First-principles data

crystal & symmetry & system & theory & remark & volume [Å³/atom] & observed \\
\hline
VPd$_6$In & P4/mmm, no. 123 & at 2.5 GPa & PBEsol & - & 14.6 & - \\
AuInSe$_2$ & R-3m, no. 166 & - & vdW-DF2 & - & 31.5 & - \\
Pd$_2$CuAl & P4/mmm, no. 123 & - & rMS-RPBEl & - & 13.6 & - \\
NbVRu$_4$Zn$_2$ & P4/mmm, no. 123 & +1% uniaxial strain along [110] & PET-OMAD-S (machine-learned potential) & - & 13.7 & - \\
cubic LaFeO$_3$ & - & - & PBEsol & doubtful & 11.0 & LaFeO3 (Pnma): volume = 12.14 Å³/atom (275 K, diffraction) \\
Hg$_7$Se$_5$Te$_2$ & R3m, no. 160 & +0.75% biaxial strain in the (0001) plane & Stillinger-Weber (force field) & - & 29.9 & - \\
Ti$_2$CoPd$_2$Si$_4$ & P-3m1, no. 164 & +1.6% uniaxial strain along [11-20] & r²SCAN+rVV10 & - & 15.4 & - \\
Ti$_5$Al$_2$C$_3$ & R-3m, no. 166 & - & PET-OMAD-S (machine-learned potential) & - & 12.9 & - \\
ScHfTaO$_6$ & P-31c, no. 163 & - & TPSS & - & 12.2 & - \\
Ti$_2$MoCo & Fm-3m, no. 225 & - & r2SCAN & - & 14.2 & - \\
NiO2F & C2221 & - & HSE06 & - & 9.7 & - \\
In$_2$NP & Cm, no. 8 & - & LDA & - & 19.8 & - \\